Simulation summary

We ran sX-LDA on galena (lead sulfide) (space group Fm3̄m) and found that its computed largest energy gap near the Fermi level is 0.516 eV and its computed highest occupied to lowest unoccupied eigenvalue gap is 0.516 eV. Experiment gives it a band gap of 0.42 eV (NaCl type).
When a scandium substitutional on magnesium in chalcopyrite magnesium silicon phosphide (1 out of 16) is calculated with HSE06 (remark: doubtful: the k-mesh, or the interpolation on it, may be too coarse), the computed largest energy gap near the Fermi level is 1.716 eV and the highest spin magnetic moment among all atomic sites is 0.035 μB. In experiments on undoped MgSiP2 (chalcopyrite, I-42d), the band gap is 2.34 eV (UV-vis-NIR transmittance).
We ran r²SCAN+D3(BJ) on N substituting for O (next to 1 V) in TaV3O10 (space group P-4m2) (10% N) and found that its computed largest energy gap near the Fermi level is 0.261 eV and its computed highest occupied to lowest unoccupied eigenvalue gap is 0.100 eV.
We ran PBE0 on a neutral aluminum monovacancy (site 2 of 3) in Al₃B₂N₅ (space group R3m) (40-atom simulation cell) (remark: doubtful: the moment doesn't fit the electron count, so bands are partly filled on this k-mesh) and found that its computed largest energy gap near the Fermi level is 1.278 eV, its computed highest occupied to lowest unoccupied eigenvalue gap is 0.000 eV, its total magnetization of the cell is 1.222 μB and its highest spin magnetic moment among all atomic sites is 0.679 μB.
We ran mBJ on O substituting for C in SnSi4C (space group P3m1) (1 in 4) and found that its computed largest energy gap near the Fermi level is 0.242 eV and its computed highest occupied to lowest unoccupied eigenvalue gap is 0.242 eV.
When a neutral bismuth-on-lithium antisite defect in Bi₂LiO₆Ru (space group P2₁/c) (40-atom simulation cell) is calculated with HSE06 (remark: not the ground state), the computed largest energy gap near the Fermi level is 0.820 eV, the computed highest occupied to lowest unoccupied eigenvalue gap is 0.820 eV, the total magnetization of the cell is 10 μB and the highest spin magnetic moment among all atomic sites is 2.045 μB.
We ran r²SCAN on a neutral nickel monovacancy (4-fold site) in nickel metasilicate (NiSiO₃) (space group C2/c) (40-atom simulation cell) (remark: doubtful) and found that its computed largest energy gap near the Fermi level is 1.675 eV.
When a neutral oxygen monovacancy (next to 1 Cd, 1 Mg and 2 Sn) in ordered Mg₀.₅Cd₀.₅Sn₂O₃ (space group Cm) (36-atom simulation cell) is calculated with MS-PBEl, the computed largest energy gap near the Fermi level is 1.161 eV and the computed highest occupied to lowest unoccupied eigenvalue gap is 1.161 eV.